{"compound": "TiCaO3", "space_group": "R-3, No. 148", "method": "PBEsol", "G_Hill [GPa]": 63.11, "Young's modulus (Voigt–Reuss–Hill average) [GPa]": 165.7, "elastic stiffness c11 [GPa]": 273.1, "elastic stiffness c12 [GPa]": 133.7, "elastic stiffness c13 [GPa]": 83.88, "experiment": "TiCaO3 (Pnma): shear modulus 106 GPa (ultrasonic interferometry)"}
{"compound": "LiRhAl2", "space_group": "Fm-3m", "method": "PET-OMAD-S (machine-learned potential)", "G_Hill [GPa]": 55.69, "Young's modulus (Voigt–Reuss–Hill average) [GPa]": 144.1, "elastic stiffness c11 [GPa]": 147.9, "elastic stiffness c12 [GPa]": 100.3, "elastic stiffness c44 [GPa]": 97.16, "polycrystalline Poisson's ratio ν (Hill average)": 0.293}
{"compound": "hcp Re", "space_group": "P63/mmc, No. 194", "system": "at p = 4 GPa", "method": "PET-OMAD-S (machine-learned potential)", "G_Hill [GPa]": 137.6, "Young's modulus (Voigt–Reuss–Hill average) [GPa]": 364.1, "elastic stiffness c11 [GPa]": 525.4, "elastic stiffness c12 [GPa]": 253.6, "elastic stiffness c13 [GPa]": 249.4, "elastic stiffness c33 [GPa]": 532.0, "experiment": "Re (P63/mmc) at ambient pressure: shear modulus 181 GPa (polycrystal, 298 K); Re (hcp, P63/mmc) at ambient pressure: Young's modulus 460 GPa (293 K); Re (hexagonal, P63/mmc) at ambient pressure: C11 618.2 GPa (single crystal, 298 K), C12 277 GPa (single crystal, 293 K, ultrasonic), C13 207.8 GPa (single crystal, 298 K), C33 717 GPa (single crystal, 293 K, ultrasonic)"}
{"compound": "Heusler InPd2Sc", "space_group": "Fm-3m, No. 225", "method": "PET-OMAD-S (machine-learned potential)", "G_Hill [GPa]": 37.77, "Young's modulus (Voigt–Reuss–Hill average) [GPa]": 103.0, "elastic stiffness c11 [GPa]": 147.7, "elastic stiffness c12 [GPa]": 114.3, "elastic stiffness c44 [GPa]": 64.60, "polycrystalline Poisson's ratio ν (Hill average)": 0.363}
{"compound": "InB3P4", "space_group": "I-42m, No. 121", "method": "GFN1-xTB (tight binding)", "G_Hill [GPa]": 62.48, "Young's modulus (Voigt–Reuss–Hill average) [GPa]": 159.8, "elastic stiffness c11 [GPa]": 184.7, "elastic stiffness c12 [GPa]": 87.71, "elastic stiffness c13 [GPa]": 86.60, "elastic stiffness c33 [GPa]": 190.4}
{"compound": "ordered Mg0.5Cd0.5Te", "space_group": "R3m, No. 160", "method": "PET-OMAD-S (machine-learned potential)", "G_Hill [GPa]": 11.12, "Young's modulus (Voigt–Reuss–Hill average) [GPa]": 30.40, "elastic stiffness c11 [GPa]": 56.68, "elastic stiffness c12 [GPa]": 30.71, "elastic stiffness c13 [GPa]": 27.06, "elastic stiffness c33 [GPa]": 59.00}
{"compound": "AuPd2In", "space_group": "P-3m1", "method": "PET-OMAD-S (machine-learned potential)", "G_Hill [GPa]": 35.46, "Young's modulus (Voigt–Reuss–Hill average) [GPa]": 98.23, "elastic stiffness c11 [GPa]": 158.4, "elastic stiffness c12 [GPa]": 116.8, "elastic stiffness c13 [GPa]": 127.8, "elastic stiffness c33 [GPa]": 267.1}
{"compound": "InNaSe2", "space_group": "R-3m, No. 166", "system": "+1.2% (0001) biaxial strain", "method": "PBEsol", "G_Hill [GPa]": 24.03, "Young's modulus (Voigt–Reuss–Hill average) [GPa]": 59.84, "elastic stiffness c11 [GPa]": 81.79, "elastic stiffness c12 [GPa]": 27.63, "elastic stiffness c13 [GPa]": 20.96}
{"compound": "AlIn2P2Sb", "space_group": "I-4m2, No. 119", "method": "PET-MAD-S 1.6 (machine-learned potential)", "G_Hill [GPa]": 28.71, "Young's modulus (Voigt–Reuss–Hill average) [GPa]": 74.50, "elastic stiffness c11 [GPa]": 104.7, "elastic stiffness c12 [GPa]": 32.15, "elastic stiffness c13 [GPa]": 47.56, "elastic stiffness c33 [GPa]": 87.85}
{"compound": "B2 MoTa", "method": "PET-OMAD-S (machine-learned potential)", "G_Hill [GPa]": 53.22, "Young's modulus (Voigt–Reuss–Hill average) [GPa]": 147.5, "elastic stiffness c11 [GPa]": 315.0, "elastic stiffness c12 [GPa]": 164.9, "elastic stiffness c44 [GPa]": 42.16, "polycrystalline Poisson's ratio ν (Hill average)": 0.386}
{"compound": "AgK3Cl4", "space_group": "Pm-3m, No. 221", "method": "PBEsol", "G_Hill [GPa]": 10.78, "Young's modulus (Voigt–Reuss–Hill average) [GPa]": 28.15, "maximum phonon frequency at Γ (simulation cell) [1/cm]": 195.5, "polycrystalline Poisson's ratio ν (Hill average)": 0.306, "polycrystalline longitudinal sound velocity [km/s]": 3.715, "polycrystalline shear wave velocity [km/s]": 1.966}
{"compound": "Al2PSb", "space_group": "P-4m2", "system": "-2% uniaxial strain along [100]", "method": "PBEsol", "G_Hill [GPa]": 35.95, "Young's modulus (Voigt–Reuss–Hill average) [GPa]": 92.15, "strain energy per atom [meV/atom]": 3.108, "longitudinal stress in uniaxial tension (+) or compression (−) [GPa]": -2.062, "polycrystalline Poisson's ratio ν (Hill average)": 0.281}
{"compound": "AlSrSiH", "space_group": "P3m1, No. 156", "system": "-1.5% (0001) biaxial strain", "method": "PBEsol", "G_Hill [GPa]": 44.94, "Young's modulus (Voigt–Reuss–Hill average) [GPa]": 108.1, "elastic stiffness c11 [GPa]": 165.1, "elastic stiffness c12 [GPa]": 51.01, "elastic stiffness c13 [GPa]": 28.52}
{"compound": "rutile GeO2", "method": "PBEsol", "G_Hill [GPa]": 133.4, "Young's modulus (Voigt–Reuss–Hill average) [GPa]": 335.5, "elastic stiffness c11 [GPa]": 295.9, "elastic stiffness c12 [GPa]": 172.1, "elastic stiffness c13 [GPa]": 166.9, "experiment": "shear modulus 150.9 GPa (rutile, 293 K, Hill average of single-crystal elastic constants, ultrasonic pulse), Young's modulus 378 GPa (tetragonal), C11 337.2 GPa (rutile structure, 298 K), C12 188.2 GPa (single crystal, ultrasonics), C13 187.4 GPa (single crystal, ultrasonics)"}
{"compound": "scheelite-type NaO4I", "method": "PBEsol", "G_Hill [GPa]": 16.17, "Young's modulus (Voigt–Reuss–Hill average) [GPa]": 41.40, "elastic stiffness c11 [GPa]": 57.73, "elastic stiffness c12 [GPa]": 19.38, "elastic stiffness c13 [GPa]": 19.33}
{"compound": "ordered Sc0.5Ga0.5N", "space_group": "R-3m, No. 166", "system": "+0.5% (0001) biaxial strain", "method": "PBEsol", "G_Hill [GPa]": 101.2, "Young's modulus (Voigt–Reuss–Hill average) [GPa]": 261.9, "elastic stiffness c11 [GPa]": 416.2, "elastic stiffness c12 [GPa]": 130.5, "elastic stiffness c13 [GPa]": 99.50}